Calculated properties

crystal  symmetry  system  expt.  theory  remark  IP [eV]
O6Sr2TiZr(100)  I4/m  11.2 Å slab  -  PBE+U  -  5.90
BiSSbTe2(010)  C2/m  8.4 Å slab  -  LDA  -  5.12
SSn(010)  Pnma  4.0 Å slab  SSn (Pnma): ionisation energy 4.71 eV (single crystal, 300 K, XPS)  HSE06@PBE  -  5.56
Li2N2Zr(10-11)  P-3m1  5.0 Å slab  -  r²SCAN  -  2.81
PbS3Sn2(10-10)  P-3m1  10.8 Å slab  -  GGA-PBEsol  -  4.62
HSi3Sn  -  nanosheet, outermost H replaced by F  -  GGA-PBEsol  -  6.63
MgCd2Zn2Te5  R3m  (11-20) surface, 4.5 Å film  -  LDA  -  5.67
GeSiO4  Cmmm  (100) surface, 6.1 Å film  -  PBE+D3(BJ)  -  8.06
3R-MoTe2  -  nanosheet, thickness of 2 layers  MoTe2 (P63/mmc): ionisation energy 4.9 eV ((0001) face, photoemission)  rSCAN  doubtful  5.09
3R-WS2  R3m  sheet, 5 layers  WS2 (R3m): ionisation energy 5.74 eV (film, 1 layer)  PBE+D3(BJ)  doubtful  4.84
Cs2NaScI6  Fm-3m  (110) surface, 16.8 Å film  -  GGA-PBEsol  -  5.75
BiGeSbTe4  C2/m  nanosheet, layer count 1  -  optB86b-vdW  -  5.18
rucklidgeite (PbBi2Te4)  R-3m  sheet, 2 layers  -  vdW-DF-cx  -  5.19
AlInN5Sc3(110)  I4mm  8.9 Å slab  -  LDA  -  4.20
Hf2S4Se2Zr  C2/m  nanosheet, layer count 1  -  HSE06@PBE  -  6.48
black As  -  nanosheet, thickness of 5 layers  -  optB88-vdW  -  4.64
rock-salt CsCl  Fm-3m  (001) surface, 13.8 Å film  CsCl (Pm-3m): ionisation energy 7.71 eV (photoelectric threshold)  GGA-PBEsol  -  5.82
MoSeTe  P-3m1  nanosheet, thickness of 3 layers  -  GGA-PBE  doubtful  4.93
CuPt-ordered AlAs2Ga(11-20)  -  4.0 Å slab  -  HSE  -  5.86
Ga2Te5(100)  I4/m  11.8 Å slab  -  r2SCAN+D3(BJ)  -  5.65
baddeleyite (O2Zr)  -  (001)-oriented surface, 10.6 Å slab  -  rSCAN  -  7.51
α-cristobalite O2Si(100)  -  12.6 Å slab  O2Si (amorphous): ionisation energy 9.4 eV  PBE+D3(BJ)  -  6.83
AlGaP2(11-20)  R3m  3.9 Å slab  -  GGA-PBEsol  -  5.87
Ge2Si3  C2/m  (110) surface, 7.7 Å film, hydrogen-capped  -  TPSS  -  4.88
β-Ga2O3(100)  C2/m  17.9 Å slab  -  vdW-DF2  -  7.41
HInO2(100)  Pmn2_1  4.9 Å slab  -  PBE0@PBE  -  7.75
MgZnO2  R3m  (11-20) surface, 6.5 Å film  -  r²SCAN  -  5.75
SeTeW  P-3m1  nanosheet, thickness of 2 layers  -  rev-vdW-DF2  -  4.37
Cu2O  Pn-3m  (111) surface, 5.0 Å film  ionisation energy 5.54 eV (cuprite, simple cubic, (111) face, 300 K, photoemission with 6 eV laser light)  HSE  -  6.09
TaNbO5  P21/m  (010) surface, 3.9 Å film  -  GGA-PBE  -  6.77
BiSb3Se2Te4  -  nanosheet  -  HSE  -  5.46
Sn3Ge3SeS2Te3  Cm  (010) surface, 12.4 Å film  -  HSE06@PBE  -  4.87